Calculated properties

Experiment gives SrWO4 (I41/a) a highest zone-centre phonon of 921 cm⁻¹ (room-temperature Raman scattering). According to PET-OMAD-S (machine-learned potential), scheelite strontium tungsten oxide (remark: without LO-TO splitting) has a highest zone-center phonon frequency of 905 cm-1. At the DFT (LDA) level, LiAlPtSn [F-43m] shows a theoretical band gap of 0.00 eV. According to MS2, CdSnSTe [Amm2] (on the lattice of PbSnSTe) has a theoretical band gap of 0.00 eV. According to HSE06@PBE, ordered SnS0.5Se1.5 [P-3m1] (+1% uniaxial strain along [1-100]) has a theoretical band gap of 1.04 eV. When unstrained ZnSe (F-43m) is measured, the volume is 22.55 Å³/atom (diffraction). At the PET-MAD-S 1.6+D3(BJ) (machine-learned potential) level, ZnSe [P4/nmm] (+1.5% biaxial strain in the (001) plane) shows a volume of 22.2 Å³/atom. In the lab, FeNi2 (alloy, Fm-3m) shows a saturation moment per atom of 1.444 μB (2 K, SQUID). At the DFT (r2SCAN) level, FeNi2 [I4/mmm] shows a net magnetic moment of 1.41 μB/atom. At the DFT-PBEsol level, Bi2GaInS6 [P-6m2] (-1.5% uniaxial strain along [0001]) (remark: doubtful: the gap is so narrow that the bands may be crossed or inverted) shows a theoretical band gap of 0.11 eV. At the revPBE level, HfO2 [P42/nmc] shows an energy relative to the Pca21 structure of 30.40 meV/atom. At the DFT (r2SCAN) level, BaAlBO3F2 [P-62c] shows a formation energy of -3.45 eV/atom. At the DFT-PBEsol level, Pb2ScNbO6 (PSN) [Amm2] shows a density of 7.855 g/cm³, a mean distance to the nearest neighbour of 2.029 Å, a lattice constant a of 8.030 Å, a lattice constant b of 5.792 Å, a lattice constant c of 5.893 Å and a mean distance from the Pb site to its 12 nearest neighbours of 2.901 Å. At the DFT-PBEsol level, PbSi7C8 [R3m] shows a volume of 11.2 Å³/atom. Measurements on Ni2In (P63/mmc) find a = 4.17, c = 5.12 Å (β, NiAs type). At the DFT-PBE level, hexagonal Ni2In [P6_3/mmc] shows a lattice constant a of 4.314 Å, a lattice constant c of 5.254 Å, a density of 9.106 g/cm³ and a mean distance to the nearest neighbour of 2.536 Å. According to DFT-PBEsol, HfSiC2 [P6_3mc] has a mean electron effective mass of 0.49 m_e. According to DFT (LDA), CsHgBr3 [P6_3mc] (remark: doubtful: it includes the strain energy of another functional's geometry) has a formation energy of -1.30 eV/atom. At the DFT-PBE level, ordered Ge0.5Si4.5C [P3m1] (+0.75% biaxial strain in the (0001) plane) shows a lattice constant a of 3.676 Å, a lattice constant c of 18.27 Å, a density of 2.714 g/cm³, a mean distance to the nearest neighbour of 2.169 Å, a shortest distance from Ge to its first shell of neighbours of 2.338 Å and a longest distance from Ge to its first shell of neighbours of 2.413 Å. At the DFT (r2SCAN) level, wurtzite beryllium telluride shows a formation energy of -0.46 eV/atom. According to DFT-PBEsol, Ga3N2As [P3m1] (on the lattice of Ga3N2P) has a mean distance to the nearest neighbour of 2.003 Å and a mean distance from the As site to its 4 nearest neighbours of 2.315 Å. Measurements on ZrSe2 (P-3m1) find a smallest direct gap of 1.61 eV. According to GFN1-xTB (tight binding), ZrSe2 (zirconium(IV) selenide) [P2_1/c] has a theoretical smallest direct gap of 0.583 eV. According to DFT-PBE, ordered GeS0.5Te0.5 [Cm] has a volume of 24.8 Å³/atom. At the DFT-PBEsol level, Ba2HgMgO4 [P4/mmm] shows a formation energy of -2.12 eV/atom. According to CHGNet 0.3.0 (machine-learned potential), VPtNi [Imm2] (-2.4% biaxial strain in the (010) plane) has a volume of 13.0 Å³/atom. At the DFT-PBEsol level, a sheet of Sn3S4Se2 (remark: doubtful) shows an electron affinity of 5.12 eV. At the DFT (r2SCAN) level, a 2D sheet of CrS2 (chromium disulfide) shows a theoretical smallest direct gap of 0.969 eV. According to GFN1-xTB (tight binding), ordered AlSb0.25P0.75 [P-43m] (+2% uniaxial strain along [001]) (remark: without LO-TO splitting) has a highest zone-center phonon frequency of 379 cm-1. According to PET-OMat-S (machine-learned potential), a sheet of CaH2O2 (+3% biaxial strain in its plane) (remark: without LO-TO splitting) has a highest zone-center phonon frequency of 3794 cm-1. According to DFT-PBE, LiPd2Zn [Fm-3m] (on the lattice of LiPd2Sn) has a density of states within about 0.2 eV of the Fermi level of 0.202 states/eV per atom, a mean Fermi velocity of 9.512 10⁵ m/s, a Drude plasma energy (mean over directions) of 5.708 eV and a resistivity times mean free path, ρλ (mean over directions) of 15.31 10⁻¹⁶ Ω m². At the RPBE level, GaAlP2 [P3m1] (P3m1 order with 38% unlike pairs) shows a formation energy of -0.52 eV/atom. According to revPBE+SOC, Mg2Zn2S3Se [P3m1] (+1.6% biaxial strain in the (10-10) plane) has a hole mass (harmonic mean over directions) of 0.592 m_e. At the DFT-PBEsol level, Hf2SiNb2N5 [Immm] shows a volume of 10.4 Å³/atom. At the MS2 level, a 2D sheet of HfS2 (hafnium(IV) sulfide) (+1.5% biaxial strain in its plane) shows an ionization energy of 6.78 eV. According to DFT-PBEsol, YFeNi4Se8 [F-43m] has a net magnetic moment of 0.00 μB/atom. At the DFT-PBEsol level, hexagonal-diamond germanium [P6_3/mmc] (-0.75% uniaxial strain along [11-20]) shows an energy relative to the unstrained cell of 0.560 meV/atom and a uniaxial stress, positive in tension of -0.982 GPa.